MgSr2Br6 (space group C2/m) | DSH | calculated minimum direct band gap 5.687 eV
Cd3Mg3S4Se2 (space group P3m1), -1.5% equibiaxial strain in (0001) | HSE06 | calculated minimum direct band gap 2.299 eV | directional harmonic mean hole mass ⟨1/m_h*⟩⁻¹ 0.506 m₀ | strain energy 3.613 meV per atom | ⟨σ_∥⟩ (tension positive) -1.440 GPa
In4AlP3Sb2 (space group Imm2), on the lattice of Ga4AlP3Sb2 | HSE06 | calculated minimum direct band gap 1.044 eV
body-centered cubic Ar | revPBE0 | calculated minimum direct band gap 11.21 eV; vs lab value: Ar (Fm-3m): band gap = 14.2 eV (exciton series limit in absorption and reflection)